Calculated properties

Formula & Symmetry & lab value & Method & Result \\
\hline
half-Heusler ZrNiSn & - & volume 19.04 Å³/atom (diffraction) & revPBE & mean atomic volume 19.7 Å³ per atom \\
chalcopyrite MnGeP2 & - & - & BEEF-vdW & mean atomic volume 21.0 Å³ per atom \\
Ti2Ag & I4/mmm & formation enthalpy -6.901 kJ/mol (powder, direct synthesis calorimetry) & MS2 & E_f -0.08 eV/atom \\
perovskite NdScO3 & - & - & GGA-PBE & high-frequency dielectric constant ε∞ 4.89 \\
CdI2-type FeI2 & - & - & LDA & mean atomic volume 24.5 Å³ per atom \\
tetragonal KO2 & - & - & r2SCANh & magnetic moment 0.33 μB/atom \\
B2 IrAl & Pm-3m, #221 & formation enthalpy -185.5 kJ/mol, or -0.9613 eV/atom (powder, direct synthesis calorimetry) & r²SCAN & E_f -1.04 eV/atom \\
orthorhombic GdFeO3 & - & a = 5.346, b = 5.6, c = 7.662 Å (orthorhombic perovskite, 293 K, Pbnm setting, powder XRD, on the paper's own axes) & rVV10 & lattice parameter along the a axis 5.711 Å; lattice parameter b 7.699 Å; c-axis length 5.374 Å \\
TbPO4 & I4_1/amd, #141 & - & optB88-vdW, under hydrostatic pressure & bulk modulus B 145 GPa \\
CrAs & Pnma, #62 & volume 15.57 Å³/atom (diffraction) & revPBE & mean atomic volume 16.2 Å³ per atom \\
Ni3V2O8 & Cmce, #64 & - & r2SCAN+rVV10 & elastic stiffness constant C33 247 GPa; elastic stiffness constant C44 65.4 GPa; elastic stiffness constant C66 71.6 GPa \\
Sb2O5 & C2/c, #15 & formation enthalpy -230.8 kcal/mol & r2SCAN+rVV10, corrected for spin-orbit coupling & E_f -1.48 eV/atom \\